DFT-PBEsol run on monoclinic BaCO3 (P21/m) finished: εs = 8.1 [observed: BaCO3 (Pnma): static permittivity 8.53 (powder, 291 K, dielectric measurement at 200 kHz)]
hybrid DFT (HSE06) run on AuIrS2 (R-3m), +2% uniaxial strain along [0001], other dimensions held finished: calculated E_gap = 2.04 eV
HSEsol run on AlB4N5 (Imm2) finished: calculated Eg^dir = 4.623 eV
hybrid DFT (HSE06) run on LaRh2Zn3 (P6/mmm), -1% uniaxial strain along [1-100] (remark: without LO-TO splitting) finished: top zone-centre optical mode = 235 cm^-1
hybrid DFT (HSE06) run on rhombohedral RbRhTe2 (R-3m) finished: cell volume per atom = 29.2 Å³/atom
DFT-PBEsol run on rhombohedral ordered MgS0.5Se0.5 (R-3m) finished: cell volume per atom = 18.8 Å³/atom
rVV10 run on Ge2STe3 (Cm) finished: N(E) within ~0.2 eV of EF = 0.422 states/eV per atom
DFT-PBEsol run on Mg4Cu3Ga (P4/mmm) (remark: without LO-TO splitting) finished: top zone-centre optical mode = 299 cm^-1
DFT (r2SCAN) run on MgTi2CSn (P4/mmm) finished: N(E) within ~0.4 eV of EF = 0.682 states/eV per atom, largest normal-mode wavenumber at the simulation cell's Brillouin-zone center = 633.7 cm^-1
DFT-PBEsol run on Ni4N (Pm-3m), -2.4% biaxial strain in the (001) plane (remark: without LO-TO splitting) finished: top zone-centre optical mode = 674 cm^-1
TASK run on orthorhombic Al2AsO8P (Cmmm), with the lattice vectors of Al2PSbO8 finished: calculated E_gap = 2.25 eV
r2SCAN+D3(BJ) run on orthorhombic AgHSe (Aem2), (100) plane strained biaxially by +3%, remaining dimensions unchanged (remark: without LO-TO splitting) finished: top zone-centre optical mode = 2354 cm^-1
DFT-PBEsol run on NbMo3Pd8 (C2/m) (remark: without LO-TO splitting) finished: top zone-centre optical mode = 233 cm^-1
DFT-PBEsol run on orthorhombic ordered Mg0.5Cd0.5S0.25Te0.75 (Pmm2) (remark: doubtful) finished: εs = 9.6
DFT (LDA) run on orthorhombic Al2Mg5Ti (C222) (remark: doubtful) finished: Ti3Al–Mg3Al mixing energy (I4/mmm endmembers as reference) = 86.95 meV atom⁻¹
rMS-RPBEl run on TaMo2WN4 (Amm2) finished: N(E) within ~0.4 eV of EF = 0.423 states/eV per atom, Mo3WN4–Ta3WN4 mixing energy (P-6m2 endmembers as reference) = -7.418 meV atom⁻¹
HSE06+D3 run on rhombohedral AlSbSe3 (R3m) finished: mass density = 5.352 g/cm3, mean nearest-neighbor separation = 2.629 Å, length of lattice vector a = 3.814 Å, c-axis length = 28.49 Å, average distance from the Sb site to its 6 nearest neighbors = 2.853 Å
TASK run on tetragonal Ga2Te5 (I4/m), +2.4% strain applied along the [001] axis finished: calculated E_gap = 1.71 eV [observed: Ga2Te5 (I4/m): smallest direct gap 1.36 eV (film, optical absorption corrected for scattering)]
HISS+SOC run on tetragonal BiCa2Cs2Sb (P4mm) finished: cell volume per atom = 44.6 Å³/atom
HSE12s run on tetragonal CdPdY2 (P4/mmm) finished: N(E) within ~0.2 eV of EF = 0.559 states/eV per atom, average Fermi velocity = 4.941 10⁵ m/s
DFT (r2SCAN) run on rhombohedral ordered Hg0.25Cd0.75S0.5Se0.5 (R3m) finished: softest optical mode frequency at q = 0 (negative if unstable) = 21.00 cm^-1
PET-OMat-S (machine-learned potential) run on Y2CuTe (R3m) finished: softest optical mode frequency at q = 0 (negative if unstable) = 102.5 cm^-1
PET-OMAD-S (machine-learned potential) run on brownmillerite In2O5Sr2, +2% strain applied along the [001] axis finished: cell volume per atom = 15.6 Å³/atom [observed: unstrained In2O5Sr2 (Ima2): volume 15.46 Å³/atom (diffraction)]
r2SCAN+rVV10 run on tetragonal AsBaFZn (P4/nmm) finished: calculated E_gap = 0.57 eV